Calculated properties

* MoSeTe (P6<sub>3</sub>mc, hexagonal): LDA hole mass (harmonic mean over directions) 1.121 m_e
* Zn<sub>2</sub>HfSnO<sub>6</sub> (R3, rhombohedral), (10-10) in-plane biaxial strain of +0.8%: GGA-PBE (remark: doubtful) hole mass (harmonic mean over directions) 4.162 m_e
* TaNbN<sub>2</sub> (Pc, monoclinic): MACE-MPA-0 (machine-learned potential) lowest optical phonon at the zone centre (negative if imaginary) 117.6 cm⁻¹
* MgZnO<sub>2</sub> (P3m1, trigonal): HSE06@PBE theoretical band gap 3.46 eV [experiment: MgZnO2 (alloy, P63mc): band gap 4.5 eV (film)]